Calculated properties

We ran DFT-HSE06 on Cd$_{5}$S$_{3}$Se$_{2}$ in No. 160 and found that its calculated widest gap near the Fermi level is 1.651 eV and its calculated gap between filled and empty levels is 1.651 eV.

We ran HSE06@PBE on an Al$_\text{In}^{0}$ center (site 1 of 2) in In$_{2}$Ga$_{3}$AlAs$_{6}$ in No. 6 (calculated in a cell of 24 atoms) and found that its calculated widest gap near the Fermi level is 1.058 eV and its calculated gap between filled and empty levels is 1.058 eV.

When a Hg$_\text{Ga}$ center (site 1 of 3) in In$_{2}$Ga$_{5}$P$_{7}$ in No. 44 (x_Hg = 20%) is calculated with DFT-r2SCAN, the calculated widest gap near the Fermi level is 0.833 eV and the calculated gap between filled and empty levels is 0.000 eV.

When a P$_\text{C}$ center (next to 1 Si and 3 Ti) in TiSiC$_{2}$ in No. 160 (1-in-14 replacement) is calculated with DFT-PBEsol, the calculated widest gap near the Fermi level is 0.959 eV and the calculated gap between filled and empty levels is 0.000 eV.

We ran DFT-PBE on a S$_\text{I}$ center (4-fold site) in CsPbI$_{3}$ in No. 140 (x_S = 16.7%) and found that its calculated widest gap near the Fermi level is 1.110 eV and its calculated gap between filled and empty levels is 0.000 eV.

When a Ta$_\text{Mo}$ center in WMoO$_{6}$ in No. 99 (1-in-4 replacement) is calculated with DFT-PBE, the calculated widest gap near the Fermi level is 0.585 eV and the calculated gap between filled and empty levels is 0.000 eV.

We ran DFT-PBEsol on a Ca$_\text{i}^{0}$ center in antifluorite Ca$_{2}$Ge (calculated in a cell of 48 atoms) (remark: doubtful: the moment doesn't fit the electron count, so bands are partly filled on this k-mesh) and found that its calculated widest gap near the Fermi level is 0.338 eV and its calculated gap between filled and empty levels is 0.000 eV.

When a Li$_\text{Mg}$ center in ilmenite-type MgSnO$_{3}$ in No. 148 (1-in-8 replacement) is calculated with DFT-PBEsol, the calculated widest gap near the Fermi level is 2.754 eV and the calculated gap between filled and empty levels is 0.000 eV. In experiments on MgSnO3 (phase not stated), the optical gap is 3.38 eV (film, direct allowed, spray-deposited from 1:1 Mg:Sn solution, annealed at 500 C, Tauc plot).

When a Sr$_\text{K}$ center in K$_{2}$NiO$_{2}$ in No. 139 (doped at 1 in 10, biaxially strained by -1% in the (001) plane) is calculated with DFT-PBEsol, the calculated widest gap near the Fermi level is 0.560 eV and the calculated gap between filled and empty levels is 0.000 eV.

We ran DFT-PBE on O substituting for N (site 4 of 4) in GeSi2N4 in Cc (1 in 16) and found that its calculated widest gap near the Fermi level is 2.987 eV and its calculated gap between filled and empty levels is 0.000 eV.

We ran SCAN on α-Mg$_{3}$Sb$_{2}$ and found that its calculated widest gap near the Fermi level is 0.417 eV and its calculated gap between filled and empty levels is 0.417 eV. Measurements on it find a band gap of 0.82 eV (α, 298 K).

We ran PBE0 on SnGe3Se2Te2 in Pm (remark: doubtful: the step to a band edge, which was taken from another method's bands, may not hold here) and found that its calculated widest gap near the Fermi level is 1.589 eV and its calculated gap between filled and empty levels is 1.589 eV.

When Ga$_{3}$Al$_{2}$N$_{5}$ in No. 8 is calculated with HSE06@PBE, the calculated widest gap near the Fermi level is 3.893 eV and the calculated gap between filled and empty levels is 3.893 eV. When Al0.4Ga0.6N (alloy, wurtzite, P63mc) is measured, the band gap is 4.22 eV (film, 295 K, optical transmission).

We ran HSE06@PBE on orthorhombic InS in Pnnm (remark: doubtful) and found that its calculated widest gap near the Fermi level is 1.912 eV and its calculated gap between filled and empty levels is 1.912 eV. Measurements on it find a band gap of 2.07 eV (β, orthorhombic, indirect).

When WSeS in No. 2 is calculated with DFT-HSE06, the calculated widest gap near the Fermi level is 1.389 eV and the calculated gap between filled and empty levels is 1.389 eV. As measured, WSeS (P3m1) has an optical gap of 1.9 eV (film, 1 layer, 0 K, photoluminescence).

When Mo substituting for W in Na2WO4 in Fd-3m (1 in 4) is calculated with HSE06@PBE, the calculated widest gap near the Fermi level is 6.317 eV and the calculated gap between filled and empty levels is 6.317 eV.

When InGa$_{3}$Te$_{2}$Se$_{2}$ in No. 156 is calculated with DFT-HSE06, the calculated widest gap near the Fermi level is 0.961 eV and the calculated gap between filled and empty levels is 0.961 eV.

We ran DFT-PBEsol on TiWO$_{5}$ in No. 26 and found that its calculated widest gap near the Fermi level is 2.291 eV and its calculated gap between filled and empty levels is 2.291 eV.

We ran BLYP+D3(BJ) on an Al$_\text{Si}$ center (site 1 of 3) in Si$_{3}$GeO$_{8}$ in No. 1 (1-in-6 replacement) and found that its calculated widest gap near the Fermi level is 4.639 eV and its calculated gap between filled and empty levels is 0.033 eV.

We ran DFT-PBEsol on Bi substituting for S in rock-salt CaS in Fm-3m (6.25% Bi) and found that its calculated widest gap near the Fermi level is 1.266 eV and its calculated gap between filled and empty levels is 0.000 eV. When undoped CaS (Fm-3m) is measured, the band gap is 4.4 eV (indirect).

When a Vac$_\text{Te}^{0}$ center (7-fold site) in Cs$_{2}$Te$_{3}$ in No. 9 (calculated in a cell of 30 atoms) is calculated with HSE06@PBE, the calculated widest gap near the Fermi level is 1.018 eV and the calculated gap between filled and empty levels is 1.018 eV.

When a C$_\text{Ge}^{0}$ center in GeC$_{7}$ in No. 215 (calculated in a cell of 64 atoms) is calculated with HSE06@PBE, the calculated widest gap near the Fermi level is 3.621 eV and the calculated gap between filled and empty levels is 3.621 eV.

When Cu substituting for Zn (site 3 of 3) in MgZnO2 in Cm (16.7% Cu) is calculated with DFT-r2SCAN, the calculated widest gap near the Fermi level is 1.022 eV and the calculated gap between filled and empty levels is 0.479 eV. When MgZnO2 (alloy, P63mc) is measured, the band gap is 4.5 eV (film).

We ran DFT (LDA) on a Vac$_\text{Zn}^{0}$ center (site 2 of 2) in HgZn$_{2}$S$_{3}$ in No. 186 (calculated in a cell of 36 atoms) (remark: doubtful: the moment doesn't fit the electron count, so bands are partly filled on this k-mesh) and found that its calculated widest gap near the Fermi level is 0.671 eV and its calculated gap between filled and empty levels is 0.000 eV.